crystal & space group & case & method & remark & result & experimental value \\
\hline
double perovskite La$_2$NiTiO$_6$ & - & (010)-oriented surface, film thickness 5.5 Å & r2SCAN+rVV10 & - & net magnetization 0.2 μ_B/atom & - \\
V$_3$Ni$_2$ & I4/mmm & (001)-oriented surface, film thickness 9.5 Å & MACE-MPA-0 (machine-learned potential) & - & specific surface energy 3.0 J m-2 & - \\
rhombohedral Bi2Te3 & R-3m & sheet, 2 layers & rev-vdW-DF2 & - & CBM depth below vacuum 4.7 eV & Bi2Te3 (R-3m): electron affinity = 5.2 eV \\
Ca$_2$RuSi$_2$ & C2/m & - & PET-MAD-S 1.6 (machine-learned potential) & - & lowest Γ-point phonon frequency excluding acoustic modes (imaginary reported as negative) 108.7 cm^-1 & - \\
Co$_2$NiCu$_5$ & Pmm2 & $\mathrm{V_{Ni}}$[0], 32-atom simulation cell & DFT-PBEsol & - & N(E) within ~0.4 eV of E$_F$ 0.762 states/eV per atom; electron spin polarization in an energy window around E$_F$ -42.85 %; net spin magnetisation per cell 13.02 Bohr magnetons; largest atomic spin magnetic moment 1.629 Bohr magnetons & - \\
Li$_8$NbO$_6$ & R$\bar{3}$ & - & WC & doubtful: a missing or small moment may come from starting with too little spin, or none & N(E) within ~0.4 eV of E$_F$ 0.413 states/eV per atom & - \\
AgAlO2 & P63/mmc & Sb substituting for Ag, 1 in 8 & DFT-HSE06 & - & theoretical largest spacing between adjacent energy levels near the Fermi level 1.193 eV; theoretical HOMO-LUMO gap 0.000 eV & undoped AgAlO2 (Pna21): band gap = 2.83 eV \\
InAl$_3$As$_3$Sb & Cm & - & vdW-DF-cx & doubtful: it includes the strain energy of another functional's geometry & ΔE$_f$ -0.3 eV atom⁻¹ & - \\